Calculated properties

Compound  Space group  Case  Theory  Cell volume per atom [Å³/atom]  observed
La2TiFeO6  P4/mmm  -  DFT (PBEsol)  11.4  -
Mg1 Ni4 S6  R-3, #148  -  PET-OMAD-S (machine-learned potential)  14.2  -
Hf2Ti2C3N  R-3m  +2% biaxial strain in the (0001) plane  DFT (PBEsol)  11.2  -
rock-salt TiN  Fm-3m  +1% uniaxial strain along [111]  DFT (PBEsol)  9.4  unstrained TiN (Fm-3m): volume = 9.51 Å³/atom (diffraction)
Sr2TiRuO6  P4/mmm  -  r2SCAN meta-GGA  12.1  -
ordered Sn0.25Ge0.375Si0.375  Cm, #8  under uniaxial strain of -1% in the [100] direction  MACE-MPA-0 (machine-learned potential)  24.6  -
Ba1 Hf2 O6 Sr1  P4/mmm, #123  biaxial ε∥ = -1.6%, (110) plane  RPBE  14.5  -
ordered Sc0.8In0.2N  R-3m, #166  biaxial ε∥ = +0.8%, (0001) plane  SevenNet-0 (machine-learned potential)  11.8  -